DFT results

ScAlO3 perovskite / revTPSS / incompressibility: 218 GPa [experiment: bulk modulus = 232 GPa (orthorhombic perovskite, 298 K)]
α-Mg2SiO4 / revPBE / a: 10.430 Å / b-axis length: 6.101 Å / c lattice constant: 4.831 Å [experiment: a = 10.208, b = 5.985, c = 4.753 Å (295 K, diffraction, on the paper's own axes)]
inverse Heusler Fe2CoSi in F-43m / vdW-DF3-opt2 / μ_spin(Fe): 2.61 Bohr magnetons / μ_spin(Co): 1.04 Bohr magnetons
α-YAl3 / HSE06 hybrid DFT / ΔHf: -0.49 eV atom⁻¹ [experiment: formation enthalpy = -186 kJ/mol, or -0.481 eV per atom (give or take 0.019, at 298 K, by high-temperature Calvet calorimetry)]